Task: estimate the LDA result for BiF3 (bismuth fluoride) (space group P6_3/mmc).
Answer: computed bandgap energy 5.19 eV

Task: estimate the PBE result for Ni4GeSi3 (space group R3) (under biaxial strain of -0.75% in the (10-10) plane).
Answer: computed bandgap energy 0.00 eV

Q: What does HSEsol give for rutile HfO2 (+3.6% uniaxial deformation along [100])?
A: The computed bandgap energy is 5.48 eV.
In the lab, HfO2 (phase not stated) shows a band gap of 6.0 eV (gate oxide).

Q: What does GW (G₀W₀@PBE) give for Ga4PAs3 (space group P3m1) (at a pressure of 3 GPa)?
A: The computed bandgap energy is 1.34 eV.
When Ga4PAs3 (alloy, F-43m) is measured, the band gap is 1.72 eV (film, photoluminescence).

Q: What does r2SCAN give for Ti2SiGe (space group P2/m)?
A: The computed bandgap energy is 0.00 eV.

Q: What does HSE06 give for a sheet of CrOCl?
A: The computed bandgap energy is 3.43 eV.

Q: What does PBE+D3(BJ) give for Pt2SSe3 (space group P3m1) (+2.4% uniaxial deformation along [11-20])?
A: The computed bandgap energy is 0.00 eV.

Q: What does rev-vdW-DF2 give for a 2D sheet of Hf2TiS6 (hafnium titanium sulfide) (+1.5% in-plane biaxial strain)?
A: The computed bandgap energy is 0.66 eV.

Task: estimate the HSEsol result for a sheet of ScSbSe3.
Answer: computed bandgap energy 1.55 eV

Q: What does r2SCAN give for TiCrC2 (titanium chromium carbide) (space group R-3m) (under biaxial strain of +1.6% in the (11-20) plane)?
A: The computed bandgap energy is 0.00 eV.

Q: What does RPBE give for Sb2S2Te (space group I4/mmm)?
A: The computed bandgap energy is 0.00 eV.

Task: estimate the PBE0@PBE result for BaSiO3 (space group Amm2) (-2% biaxial strain in the (001) plane).
Answer: computed bandgap energy 6.09 eV